When NbMoN in P3m1 is calculated with WC, the density of states within about 0.2 eV of the Fermi level is 0.601 states/eV per atom and the mean Fermi velocity is 5.482 10⁵ m/s.

We ran revPBE on Pd$_{2}$SnGe in Pmn2$_{1}$ (ε_[100] = -1%, uniaxial) and found that its density of states within about 0.2 eV of the Fermi level is 0.249 states/eV per atom.

When Sr$_{2}$Bi$_{2}$Se$_{5}$ in P$\bar{3}$m1 is calculated with rev-vdW-DF2, the energy of formation is -1.14 eV per atom.

When Sc4Al3N7 in R-3m (-4.5% biaxial strain in the (0001) plane, other dimensions held) is calculated with GGA-PBEsol (remark: doubtful: the gap is so narrow that the bands may be inverted), the hole mass (harmonic mean over directions) is 0.524 m_e.

When ZrTiN$_{2}$ in P$\bar{6}$m2 is calculated with GGA-PBE, the volume is 10.9 Å³ per atom.

We ran LDA on 2H-WSe2 in P63/mmc (+3.6% biaxial strain in the (0001) plane) and found that its calculated smallest direct gap is 1.206 eV. In the lab, unstrained WSe2 (P63/mmc) shows a smallest direct gap of 1.69 eV (0 K, reflectance of the A exciton).

When c-zirconia (P = 9 GPa) is calculated with PBEsol+SOC, the calculated band gap is 3.42 eV. In experiments on ZrO2 (cubic fluorite, Fm-3m) at ambient pressure, the band gap is 5.8 eV (indirect).

We ran rigid-ion Morse (force field) on GeSiO$_{4}$ in P321 (ε_[0001] = +1%, uniaxial) and found that its energy relative to the unstrained cell is 0.964 meV/atom and its uniaxial stress, positive in tension is 1.702 GPa.

When antifluorite magnesium plumbide (ε_[110] = +1%, uniaxial) is calculated with PET-OMat-S (machine-learned potential), the volume is 27.7 Å³ per atom. Measurements on unstrained Mg2Pb (Fm-3m) find a volume of 26.38 Å³/atom (293 K, diffraction).

We ran Stillinger-Weber (force field) on Cd$_{2}$Zn$_{3}$SeTe$_{4}$ in R3m and found that its volume is 29.3 Å³ per atom.

When Al2PAs in R3m (-2.4% biaxial strain in the (11-20) plane) is calculated with r²SCAN, the calculated band gap is 1.41 eV.

When InAlN$_{2}$ in P3m1 ((0001) biaxial strain, ε = +1%) is calculated with GGA-PBEsol, the calculated smallest direct gap is 1.014 eV. In the lab, Al0.5In0.5N (alloy, wurtzite, P63mc) shows an optical gap of 2.56 eV (film, sputtered on sapphire, degenerate n-type 10^20-10^21 cm-3, Burstein-Moss shifted).

When LaAlTa$_{2}$S$_{8}$ in C2 is calculated with GGA-PBEsol, the calculated smallest direct gap is 0.932 eV.

We ran MACE-MPA-0+D3(BJ) (machine-learned potential) on ZnSiN$_{2}$ (zinc silicon nitride) in R3m and found that its energy of formation is -0.64 eV per atom.

We ran HSE on PbCdSSe in P6$_{3}$mc (ε_[0001] = -1.5%, uniaxial) and found that its calculated band gap is 1.84 eV.

We ran PBE+D3(BJ) on CdSe (cadmium selenide) in P3$_{2}$21 and found that its volume is 24.3 Å³ per atom. As measured, CdSe (P63mc) has a volume of 28.05 Å³/atom (diffraction).

When fcc cobalt is calculated with PET-OMat-S (machine-learned potential), the volume is 10.9 Å³ per atom. Measurements on Co (Fm-3m) find a volume of 11.13 Å³/atom (291 K, diffraction).

When NbTi$_{3}$O$_{8}$ in P2/m is calculated with rev-vdW-DF2 (remark: doubtful: it includes the strain energy of another functional's geometry), the energy of formation is -3.09 eV per atom.

When shandite-type Co$_{3}$InSnS$_{2}$ (shear strain of +2.25% between the [11$\bar{2}$0] and [0001] directions) is calculated with GW (G0W0 from PBE) (remark: doubtful: the step to a band edge, which was taken from another method's bands, may not hold here), the calculated smallest direct gap is 0.642 eV.

We ran r²SCAN+D3(BJ) on In$_{2}$SeS in R3m (remark: doubtful) and found that its lattice constant c is 24.87 Å.

When Ca3Sn2O7 in Cmcm is calculated with r²SCAN, the density is 4.920 g/cm³, the mean distance to the nearest neighbour is 2.106 Å, the lattice constant a is 19.75 Å, the lattice constant b is 5.697 Å, the lattice constant c is 5.635 Å and the mean distance from the Ca site to its first shell of neighbours is 2.585 Å.

When GdSmFe4Co13 in R3m is calculated with PBE+U, the energy of formation is -0.08 eV per atom.

When La$_{2}$PtAlSn$_{2}$ in Imm2 ((001) biaxial strain, ε = +2.4%) is calculated with GGA-PBE, the volume is 27.7 Å³ per atom.

When Y$_{3}$Sc$_{4}$GaN$_{8}$ in Pmmm (ε_[100] = -2%, uniaxial) is calculated with PET-MAD-S 1.6 (machine-learned potential), the energy relative to the unstrained cell is 5.055 meV/atom and the uniaxial stress, positive in tension is -6.590 GPa.

When MgHgS$_{2}$ in R3m ((0001) biaxial strain, ε = -3%) is calculated with r²SCAN, the lowest optical phonon at the zone centre (negative if imaginary) is 42.39 cm⁻¹.

We ran MACE-MPA-0 (machine-learned potential) on ZnPdO2 in Pmna (-1% biaxial strain in the (010) plane) and found that its volume is 12.5 Å³ per atom.

When B2 rubidium chloride (+3% (111) biaxial strain, out-of-plane dimension fixed) is calculated with GGA-PBE, the energy relative to the unstrained cell is 5.161 meV/atom and the mean in-plane stress, positive in tension is 0.897 GPa.

When a sheet of WMoSe4 (+1.5% biaxial strain in its plane) is calculated with LDA (remark: doubtful), the energy relative to the unstrained cell is 6.080 meV/atom.

When In$_{2}$GaSb$_{3}$ in Pm (ε_[001] = -3%, uniaxial) is calculated with GGA-PBE, the longest distance from In to its first shell of neighbours is 2.873 Å and the mean transverse strain is 0.798 %.

We ran r²SCAN on In3P2As in P3m1 and found that its volume is 26.5 Å³ per atom.

When Sr$_{2}$ZrSnO$_{6}$ in Amm2 (P = 2 GPa) is calculated with GGA-PBEsol, the volume is 13.6 Å³ per atom.

We ran PBE+U on cubic cesium manganese fluoride and found that its volume is 16.9 Å³ per atom.